Calculated properties

crystal; space group; case; method; remark; result; experimental value
ordered PbSnS1.5Se0.5; R-3m; uniaxial strain ∥ [0001]: -1.5%; DFT (r2SCAN); -; calculated energy gap 0.00 eV; -
Ta5V intermetallic; Cmmm; (010)-plane biaxial strain: +1.5%; SevenNet-l3i5 (machine-learned potential); -; lowest zone-centre optic mode frequency (negative when imaginary) 70.07 cm-1; -
scandium yttrium aluminum nitride (Sc3YAlN5); I4mm; -; PET-MAD-S 1.6 (machine-learned potential); -; cell volume per atom 11.6 A^3/atom; -
A15 SnV3; -; uniaxial strain ∥ [110]: -1%; PET-MAD-S 1.6 (machine-learned potential); without LO-TO splitting; highest Γ-point phonon frequency 265 cm-1; -
zirconium vanadium phosphide (ZrVP); P-62m; -; DFT-PBEsol; -; magnetic moment per atom 0.32 μB/atom; -
cadmium zinc tin oxide (CdZn3SnO6); R3m; -; DFT (r2SCAN); -; "a 3.382 Å; lattice parameter c 41.86 Å; crystal density 6.287 g/cm^3; average nearest-neighbor distance 2.012 Å"; -
BaRh3Al2 intermetallic; P6/mmm; -; DFT (LDA); doubtful: it includes the strain energy of another functional's geometry; enthalpy of formation -0.68 eV atom⁻¹; -
AlAs3CdGeInSb; P1; -; evGW0@r2SCAN; -; calculated energy gap 0.90 eV; -
Al4PAs2Sb; P-4m2; -; hybrid DFT (HSE06); -; electron effective mass 0.30 mₑ; -
ScInN2; Pmmn; -; DFT (r2SCAN); without LO-TO splitting; highest Γ-point phonon frequency 584 cm-1; -
S5SeTaV2; P3m1; -; r2SCAN+D3(BJ); -; magnetic moment per atom 0.29 μB/atom; -
cobalt boride (Co2B); I4/mcm; -; AM05+SOC; -; "density of electronic states g(E) within roughly 0.2 eV on either side of the Fermi level 1.072 states/eV per atom; max. atomic spin moment ms 0.983 Bohr magnetons; largest orbital moment magnitude on any atom 0.036 Bohr magnetons"; ordered moment = 0.76 μB (tetragonal I4/mcm, for Co, magnetization)
potassium thallium iodide (KTlI2); R3m; constrained to the RbTlI2 lattice; TASK; -; calculated energy gap 4.98 eV; -
TiRuFeAl intermetallic; I-4m2; -; DFT-PBEsol; -; "a 4.179 Å; lattice parameter c 5.912 Å; crystal density 7.454 g/cm^3; average nearest-neighbor distance 2.559 Å; mean Ru–neighbor distance (8 nearest neighbors) 2.560 Å"; -
indium tin oxide (InSnO3); P-31m; -; SCAN; doubtful: it includes the strain energy of another functional's geometry; enthalpy of formation -1.61 eV atom⁻¹; -
FePd2Cu intermetallic; P4/mmm; -; DFT (r2SCAN); -; magnetic moment per atom 0.94 μB/atom; -
Ti3Ag intermetallic; Pm-3n; (001)-plane biaxial strain: -1%; DFT (r2SCAN); without LO-TO splitting; highest Γ-point phonon frequency 305 cm-1; -
ordered Ge0.375Si0.625; P-4m2; (110)-plane biaxial strain: +2.4%; DFT (r2SCAN); -; cell volume per atom 21.6 A^3/atom; -
CH4; I-43m; -; r2SCAN+D3(BJ); doubtful: two programs disagree under rVV10; lowest zone-centre optic mode frequency (negative when imaginary) 187.7 cm-1; -
AcGaLi2SSe3; Cm; -; hybrid DFT (HSE06); -; electron effective mass 0.45 mₑ; -
Bi2GeSeTe3; R3m; (11-20)-plane biaxial strain: +3.6%; DFT (LDA); -; cell volume per atom 30.8 A^3/atom; -
AlGa2NP2; P3m1; -; PET-OMAD-S+D3(BJ) (machine-learned potential); -; enthalpy of formation -0.37 eV atom⁻¹; -
strontium palladium platinum antimonide (Sr2PdPtSb2); Pc; -; MACE-MPA-0 (machine-learned potential); -; bulk modulus B0 58 GPa; -
S5TeTi3; Cm; -; rVV10; doubtful: the cell and its end members may not have kept one structure; mixing energy relative to TiTe2 and TiS2 in the R3m structure -9.738 meV/atom; -
ordered Ga0.2Al0.8N; R3m; -; PET-OMAD-S+D3(BJ) (machine-learned potential); -; "isotropic shear modulus μ (Hill approximation) 112.0 GPa; VRH-averaged elastic modulus E 282.9 GPa; elastic constant C11 383.4 GPa; elastic constant C12 124.8 GPa; elastic constant C13 90.59 GPa; elastic constant C33 414.7 GPa"; -
tin lead silicide (Sn3PbSi2); Imm2; (100)-plane biaxial strain: +3.6%; PET-OMat-S (machine-learned potential); -; cell volume per atom 33.2 A^3/atom; -
ordered Sb2Se2Te0.5S0.5; P2/m; -; DFT (LDA); -; bulk modulus B0 46 GPa; -
copper silver phosphide (CuAgP); F-43m; -; RPA@r2SCAN; -; mixing energy relative to Cu2P and Ag2P in the Fm-3m structure 68.49 meV/atom; -
GdFe2 intermetallic; Fd-3m; -; DFT (LDA); not the ground state; "density of electronic states g(E) within roughly 0.2 eV on either side of the Fermi level 1.162 states/eV per atom; spin polarization near EF -19.87 %; max. atomic spin moment ms 6.769 Bohr magnetons"; -
ordered Ba0.5Sr0.5CaSi0.75Ge0.25; I4mm; -; DFT (r2SCAN); -; directionally averaged hole effective mass (harmonic mean) 0.369 mₑ; -
K5AuI4; I4/mmm; -; r2SCAN+D3(BJ); -; "lowest zone-centre optic mode frequency (negative when imaginary) 15.84 cm-1; ε∞ (isotropic average) 2.965; directionally averaged long-wavelength refractive index 1.722; signed birefringence (nε − nω) -0.008"; -
palladium indium antimonide (PdIn4Sb); C2/m; -; DFT-PBEsol; -; lowest zone-centre optic mode frequency (negative when imaginary) -38.69 cm-1; -